Simulation summary

formula & symmetry & case & method & calculated band gap [eV] & measured \\
\hline
Li2TaNbO6 & C2/m, monoclinic & under uniaxial strain of -1.2% in the [100] direction & HSE06@PBE & 5.7 & - \\
Pb2SnSe3 & Immm, orthorhombic & - & PBEsol & 0.0 & Pb2SnSe3 (alloy, Fm-3m): band gap 0.1 eV (film, doped, 2 K, infrared Landau-level magneto-spectroscopy) \\
SrZn2N2 & P2/m, monoclinic & under uniaxial strain of +1.6% in the [100] direction & rev-vdW-DF2 & 0.0 & unstrained SrZn2N2 (P-3m1): band gap 1.6 eV (powder) \\
IrRh2Co9 & P-62m, hexagonal & (0001)-plane biaxial strain: +2.25% & r²SCAN & 0.0 & - \\
ordered Ga0.75Al0.25N & P-43m, cubic & under uniaxial strain of +1% in the [111] direction & GW (G0W0@PBEsol) & 3.6 & Ga0.75Al0.25N (alloy, amorphous): optical gap 4.1 eV (film, from transmission cutoff near 300 nm, UV-visible transmission) \\
GaAlAs2 & P1 & - & HSE06@PBE & 1.7 & - \\
germanium selenide & - & 2D sheet, in-plane ε_xx = ε_yy = +0.5% & HSE06 & 3.0 & - \\
B2 CuZn & - & 10 GPa & PBE & 0.0 & CuZn (Pm-3m) at ambient pressure: band gap 0 eV (metallic, no gap) \\
NbW2MoS8 & Pmm2, orthorhombic & (010) plane strained biaxially by +2%, remaining dimensions unchanged & LDA & 0.0 & - \\
In3AlN2Sb2 & Cmm2, orthorhombic & 2 GPa & revTPSS & 0.0 & - \\
HfTaCSn & P3m1, trigonal & - & PBE & 0.0 & - \\
HfZr2S6 & P-3m1, trigonal & strained +1.5% in shear between [1-100] and [11-20] & HSE06@PBE & 1.8 & - \\
mercurous bromide & I4/mmm, tetragonal & - & GW (G0W0@PBE) & 3.0 & - \\
ordered PbGe0.5Sn0.5 & P-6m2, hexagonal & - & PBEsol & 0.0 & - \\
HfZrTiN3 & P3m1, trigonal & (0001)-plane biaxial strain: -0.75% & PW91 & 0.0 & - \\
h-BN & P63/mmc & at 4.5 GPa & GFN1-xTB (tight binding) & 2.5 & BN (hexagonal (h-BN), P63/mmc) at ambient pressure: band gap 5.8 eV (reflection) \\
TiMoS5 & Pmn21, orthorhombic & 2 GPa & RPBE & 0.0 & - \\
ZnCdC2O6 & R-3 & - & HSE06@PBE & 4.9 & - \\
ZnSnO2 & P4mm & at 2 GPa & HSE06 & 1.8 & - \\
CdRuP2 & R3m, rhombohedral & - & PBEsol & 0.0 & - \\
WSeTe & - & 2D sheet, in-plane ε_xx = ε_yy = -1% & r2SCAN+D3(BJ) & 1.6 & - \\
CsCu2I3 & Cmcm, orthorhombic & - & AM05 & 2.1 & - \\
In3P2As & P3m1, trigonal & (0001)-plane biaxial strain: -0.75% & HSE06@PBE & 1.1 & - \\
ordered Ge0.625Si0.375 & P3m1, trigonal & - & HSE06 & 0.9 & - \\